Calculated properties

| Crystal | Symmetry | Case | Method | Result | experimental value |
|---|---|---|---|---|---|
| sulvanite-type copper tantalum sulfide | P-43m | temperature: 300 | DFT-HSE06 | c-axis lattice thermal conductivity at room temperature from the Boltzmann transport equation with HSE06 4.80 W/m·K | - |
| V2CrMnSi | R3m | - | DFT-r2SCAN | elastic shear modulus 133 GPa; Young's modulus of elasticity 308 GPa | - |
| NaAg2Be4Al3O10 | R-3m | - | DFT-r2SCAN | mass density 4.77 g/cm³; energy relative to the most stable decomposition products 26 meV/atom; E_coh per atom 5.66 eV atom⁻¹ | - |
| MnTiO4 | Pmc2_1 | - | r²SCAN+U | elastic shear modulus 70 GPa; Young's modulus of elasticity 178 GPa | - |
| 1T-platinum disulphide | - | - | HSE06 with spin-orbit coupling where it matters, over all directions | effective mass of electrons 0.38 m_0 | - |
| Rb3Zn4As4Br | P4/mmm | - | DFT-PBEsol | elastic shear modulus 18 GPa; Young's modulus of elasticity 45 GPa | - |
| NaAuO2 | Cmcm | - | DFT-HSE06 | 300 K lattice thermal conductivity (LTC) along a from the Peierls–Boltzmann equation using HSE06 34.48 W/m·K; lattice thermal conductivity κ_b at room temperature from HSE06 BTE calculations 2.37 W/m·K; c-axis lattice thermal conductivity at room temperature from the Boltzmann transport equation with HSE06 3.06 W/m·K; phonon MFP at 50% of cumulative κ_L at room temperature from the HSE06 Boltzmann transport equation 34.5 nm; average isotopically pure lattice thermal conductivity at room temperature (BTE, HSE06) 13.32 W/m·K; proportion of heat-carrying phonon scattering due to 4-phonon interactions at room temperature (Peierls-Boltzmann equation, HSE06 hybrid functional) 13.2 % | - |
| TlPbTa3TeO10F2 | P212121 | temperature: 300 | DFT-PBEsol | largest eigenvalue of the κ_l tensor at room temperature (Peierls–Boltzmann equation, DFT-PBEsol) 0.77 W/m·K; orientation-averaged κ_ph at room temperature with all elements monoisotopic, from PBEsol Boltzmann transport 0.70 W/m·K; four-phonon scattering fraction for heat-carrying phonons at room temperature (BTE, PBEsol) 14.1 %; mean free path at which the normalised cumulative κ_ph reaches 0.5 at room temperature in PBEsol BTE calculations 0.6 nm; κ_lat (a axis, 300 K, PBEsol BTE) 0.61 W/m·K; lattice thermal conductivity along the b axis at room temperature from the Boltzmann transport equation with PBEsol 0.71 W/m·K | - |
| dititanium trioxide | Fddd | - | r²SCAN+U | mean atomic volume 11.1 Å^3/atom | Ti2O3 (R-3c): volume 10.44 Å³/atom (diffraction) |
| Ca3Cd | P4_2/n | - | DFT-PBEsol | net magnetization 0.00 μ_B/atom | - |
| Ta4GeSi7 | P6222 | - | DFT-r2SCAN | rms group velocity of electrons at the Fermi energy 4.14 10⁵ m/s; plasma frequency along the a axis 2.95 eV; ω_p (E ∥ b) 2.95 eV; ħω_p,c 3.44 eV | - |
| Ba5C24F8 | P-3 | - | DFT-r2SCAN | mean atomic volume 13.4 Å^3/atom | - |
| chalcopyrite BeSiN2 | I-42d | - | r²SCAN+rVV10 | mean atomic volume 8.3 Å^3/atom | BeSiN2 (Pna21): volume 8.36 Å³/atom (diffraction) |
| Sc3Ru4In | Im-3m | - | DFT-r2SCAN | elastic shear modulus 68 GPa; Young's modulus of elasticity 178 GPa | - |
| Hf3Rh2Pd5Ag10 | P4/mmm | - | DFT-r2SCAN | mass density 11.88 g/cm³; energy relative to the most stable decomposition products 47 meV/atom; E_coh per atom 4.37 eV atom⁻¹; total density of states (TDOS) at E_F 0.34 per eV per atom | - |
| β-diboron trioxide | Cmc2_1 | - | DFT-r2SCAN | calculated E_g 9.36 eV | B2O3 (phase not stated): band gap 9.0 eV |
| (BF3)(SOClF)(CF4)2 | P1 | gap: G0W0 | the Bethe-Salpeter equation (on r²SCAN's bands) | lowest singlet exciton binding energy from the Bethe–Salpeter equation 3.938 eV; E(first bright exciton) − E(S_1) 0.000 meV; energy spacing from the lowest singlet exciton (S_1) to the first nondark one 0.000 meV; total oscillator strength f_tot of the first bright exciton 0.34 per nm³; oscillator strength of the first bright exciton along its strongest polarization direction 1.0 per nm³; singlet–triplet energy gap ΔE_ST 1516.0 meV | - |
| Ba2Sr4Ge3N4 | Ccce | temperature: 300, bands: hse06 | derived from Boltzmann transport at a constant relaxation time (r²SCAN's bands fitted to HSE06's, with spin-orbit coupling), and from Boltzmann transport with scattering in proportion to the density of states (r²SCAN's bands fitted to HSE06's, with spin-orbit coupling) | thermopower of the undoped material at room temperature on which the two transport models agree 154 μV/K | - |
| CsAgAuTaTe4 | Ama2 | - | DFT-r2SCAN | enthalpy of formation -0.56 eV atom⁻¹ | - |
| TlIn3P4 | P-43m | - | DFT-HSE06 | calculated E_g 0.90 eV | - |
| SrLu2H4O2 | P-3m1 | - | r²SCAN, averaged at 300 K, over all directions | average hole effective mass 1.35 m_0 | - |
| Tc4Os4CN | R-3m | - | time-dependent r²SCAN | position of the main maximum of −Im(1/ε) in TD-DFT 30.6 eV | - |
| AgSe | Pa-3 | temperature: 300, bands: hse06, carriers: holes, doping: 19 | strained cells' levels (r²SCAN, without spin-orbit coupling) | DP constant for holes 2.0 eV | - |
| BaThIr4Ge4 | P4/mmm | - | DFT-r2SCAN | mass density 12.13 g/cm³; E_coh per atom 5.92 eV atom⁻¹; total density of states (TDOS) at E_F 0.475 per eV per atom | - |